[MACE-MPA-0 (machine-learned potential)] PtSnZn2 [Cmc21] (remark: without LO-TO splitting): highest optical phonon frequency at Γ = 176 cm⁻¹
[r²SCAN] β-tridymite SiO2 [P63/mmc]: calculated band gap = 6.05 eV [experimental value: SiO2 (quartz, P3121): band gap 9.0 eV (approximate)]
[r²SCAN] AgO2Tl [R-3m]: calculated density = 8.758 g/cc, nearest-neighbor distance averaged over all atoms = 2.122 Å, length of lattice vector a = 3.431 Å, c lattice constant = 19.20 Å, average distance from the Tl site to its 6 nearest neighbors = 2.282 Å [experimental value: a = 3.568, c = 18.818 Å (3-layer polytype, powder)]
[PBEsol+DMFT] AsNi6Ti [P4/mmm]: maximum long-time d-shell magnetic moment in the paramagnetic phase = 0.079 μ_B, maximum instantaneous local moment of a d shell = 1.595 μ_B, ratio of the quasiparticle effective mass to the band mass = 1.394
[HISS] ZnSe [P63mc]: calculated direct band gap = 2.962 eV [experimental value: ZnSe (F-43m): band gap 2.71 eV (298 K)]
[vdW-DF-cx] Fe4GaIr2Sn [P-4m2], lattice parameters set to Fe4Ir2GaGe values: density of states within about 0.2 eV of the Fermi energy = 0.532 states/eV per atom, spin polarization near E_F = -29.17 %, largest atomic spin magnetic moment = 2.791 μ_B
[GGA-PBEsol] LaPbZr2 [Cmcm], lattice parameters set to LaZr2Sn values: bulk modulus B = 70 GPa
[GGA-PBEsol] SnS (tin(II) sulfide) [P21/m], under biaxial strain of +1.5% in the (010) plane: strain-induced change in total energy = 1.708 meV/atom, mean in-plane stress σ_∥ (positive = tensile) = 0.941 GPa